Calculated properties

1. Y$_{4}$AgHg$_{2}$In (11$\bar{2}$0) surface (R$\bar{3}$m), 7.8 Å film: r²SCAN surface energy per unit area 0.99 J m-2
2. Mg$_{2}$AlIn$_{3}$S$_{8}$ (R$\bar{3}$m): LDA (remark: doubtful: it includes the strain energy of another functional's geometry) formation enthalpy -1.02 eV atom⁻¹
3. WTi$_{3}$Si$_{3}$Ge (Pm), Al$_\text{Si}$ defect (next to 4 Ge, 2 Si, 4 Ti and 2 W), 8.33% Al: r²SCAN+rVV10 D(E) averaged from about 0.4 eV below to about 0.4 eV above E$_{F}$ 0.516 states/eV per atom
4. rutile TiO2 (P42/mnm), (101) surface, 7.4 Å film: LDA ionisation energy 6.81 eV; vs experimental value: TiO2 (P42/mnm): ionisation energy = 8 eV ((110) face)
5. RbC$_{8}$ (P6/mmm): LDA min. optical phonon freq. at Γ (imag. as negative) 63.21 1/cm
6. Pt2SSe3 (P2/m), sheet, 1 layer: r²SCAN+rVV10 electron affinity χ 4.67 eV
7. SrPd$_{2}$As$_{2}$ (P4/nmm), neutral v$_\text{Pd}$ defect (4-fold site), 30-atom cell, from the pure elements: MACE-MPA-0 (machine-learned potential) E$_{form}$ 1.10 eV
8. SiTiN$_{2}$ (R$\bar{3}$m), W$_\text{Ti}$ defect, 1 in 7: optB88-vdW D(E) averaged from about 0.4 eV below to about 0.4 eV above E$_{F}$ 0.253 states/eV per atom